Calculations on Ca5 Ga2 P4 (Cmce, orthorhombic) (at a pressure of 6 GPa) with r²SCAN yield a lattice constant a of 5.468 Å, a lattice constant b of 12.18 Å, a c-axis length of 15.79 Å, a ρ_calc of 2.929 g/cm3, a mean nearest-neighbour distance of 2.536 Å and a shortest bond length from P to its first coordination sphere of 2.387 Å. With r²SCAN, we obtain for Mo3 Ru1 (P21/m, monoclinic) (at a pressure of 3 GPa) a lattice constant a of 5.415 Å, a lattice constant b of 2.735 Å, a c-axis length of 8.202 Å, a ρ_calc of 10.63 g/cm3, a mean nearest-neighbour distance of 2.642 Å and a shortest bond length from Mo to its first coordination sphere of 2.614 Å. Calculations on Hf2 Si4 Ta1 V1 (Pmmm, orthorhombic) (at a pressure of 3 GPa) with r²SCAN yield a lattice constant a of 3.631 Å, a lattice constant b of 4.531 Å, a c-axis length of 7.506 Å, a ρ_calc of 9.430 g/cm3, a mean nearest-neighbour distance of 2.576 Å and a shortest bond length from V to its first coordination sphere of 2.519 Å. With r²SCAN, we obtain for Ba2 O2 S2 Sn1 (P21/m, monoclinic) a lattice constant a of 6.882 Å, a lattice constant b of 6.302 Å, a c-axis length of 7.991 Å, a ρ_calc of 4.903 g/cm3, a mean nearest-neighbour distance of 2.303 Å and a cell angle beta (conventional cell) of 106.9 °. With r²SCAN, we obtain for Ag1 Ir2 Rh3 (P3m1, trigonal) (+0.75% uniaxial deformation along [0001]) a lattice constant a of 2.727 Å, a c-axis length of 13.58 Å, a ρ_calc of 15.21 g/cm3, a mean nearest-neighbour distance of 2.682 Å, a shortest bond length from Rh to its first coordination sphere of 2.665 Å and a longest Rh bond length in the first coordination shell of 2.892 Å. With rVV10, we obtain for C5H10N2O5 (C2/c, monoclinic) (at a pressure of 1 GPa) a lattice constant a of 18.84 Å, a lattice constant b of 6.377 Å, a c-axis length of 6.024 Å, a ρ_calc of 1.635 g/cm3, a mean nearest-neighbour distance of 1.109 Å and a shortest bond length from N to its first coordination sphere of 1.021 Å. In experiments on C5H10N2O5 (C2/c), a = 18.725, b = 6.512, c = 6.421 Å (150 K, X-ray diffraction, on the paper's own axes). With PBEsol, we obtain for CoNiFeCu (Pmm2) (+1.5% biaxial strain in the (001) plane) a lattice constant a of 2.496 Å, a lattice constant b of 8.165 Å, a c-axis length of 4.320 Å, a ρ_calc of 8.941 g/cm3, a mean nearest-neighbour distance of 2.476 Å and a shortest bond length from Cu to its first coordination sphere of 2.471 Å. Calculations on Ga4AlSb5 (Cm) (-0.8% biaxial strain in the (11-20) plane) with r²SCAN yield a lattice constant a of 7.470 Å, a lattice constant b of 4.368 Å, a c-axis length of 17.75 Å, a ρ_calc of 5.298 g/cm3, a mean nearest-neighbour distance of 2.643 Å and a shortest bond length from Ga to its first coordination sphere of 2.638 Å.